Calculated properties

We ran MN15-L on BeHgMg2S4 (space group R3m) and found that its calculated minimum direct band gap is 1.985 eV. We ran DFT-HSE06 on BaLaCa₂Pt (space group No. 123) and found that its density of states within about 0.2 eV of the Fermi energy is 0.554 states/eV per atom. When Mg₃MnFe₂Pt₆ (space group No. 65) is calculated with r2SCAN+rVV10 (remark: not the ground state), the density of states within about 0.4 eV of the Fermi energy is 0.391 states/eV per atom, the spin polarisation of the electronic states near the Fermi level is -45.21 %, the largest atomic spin magnetic moment is 4.077 μB and the MgFePt₂–MgMnPt₂ mixing energy (P4/mmm endmembers as reference) is 2.172 meV atom⁻¹. When RbMg4Sb3 (space group P4/mmm) (at 8 GPa) is calculated with MS2, the cell volume per atom is 25.2 Å^3/atom. When CaTi2Ir2 (space group I4/mmm) (at 2.5 GPa) is calculated with DFT-r2SCAN (remark: without LO-TO splitting), the highest phonon wavenumber at q = 0 (without LO–TO splitting) is 308 cm⁻¹. When NaBiSe₂ (space group No. 166) is calculated with DFT-r2SCAN, the lowest ω_opt(Γ) (< 0 if imaginary) is 65.77 cm⁻¹. When Ti2CuAl3 (space group R-3m) (+0.75% biaxial strain in the (11-20) plane) is calculated with DFT-PBEsol, the calculated bandgap is 0.00 eV. When Heusler ZrAu₂In (space group No. 225) is calculated with SevenNet-l3i5 (machine-learned potential) (remark: without LO-TO splitting), the highest phonon wavenumber at q = 0 (without LO–TO splitting) is 111 cm⁻¹. We ran BEEF-vdW on Sr2CrNbO6 (space group C2/m) (+3% uniaxial strain along [010]) (remark: not the ground state) and found that its largest atomic spin magnetic moment is 2.683 μB. When Ba₂ScTaO₆ (space group No. 123) is calculated with DFT-HSE06, the calculated minimum direct band gap is 4.503 eV. In experiments on Ba2ScTaO6 (Fm-3m), the band gap is 4.66 eV (powder, diffuse reflectance). When W₄Cu (space group No. 139) is calculated with DFT-PBEsol, the formation energy from the elements is 0.26 eV per atom. We ran PET-MAD-S 1.6 (machine-learned potential) on CaOF (space group No. 12) and found that its lowest ω_opt(Γ) (< 0 if imaginary) is 142.6 cm⁻¹, its Tr(κL)/3 at room temperature is 8.614 W m⁻¹ K⁻¹ and its directionally averaged lattice thermal conductivity at room temperature without isotope scattering is 8.665 W m⁻¹ K⁻¹. When HfRhPtPd (space group Pmmm) is calculated with LDA (VWN), the calculated bandgap is 0.00 eV. We ran PBEsol+DMFT on B2 MnRh (+0.8% biaxial strain in the (110) plane) and found that its maximum dynamically screened moment of a d shell in the paramagnetic state is 3.818 μB and its max. d-shell μ_inst is 3.944 μB. When Ru₄NiPdAl₄ (space group No. 38) is calculated with rev-vdW-DF2, the density of states within about 0.2 eV of the Fermi energy is 1.073 states/eV per atom. We ran DFT-HSE06 on BaCaS4 (space group P2/c) and found that its formation energy from the elements is -1.49 eV per atom.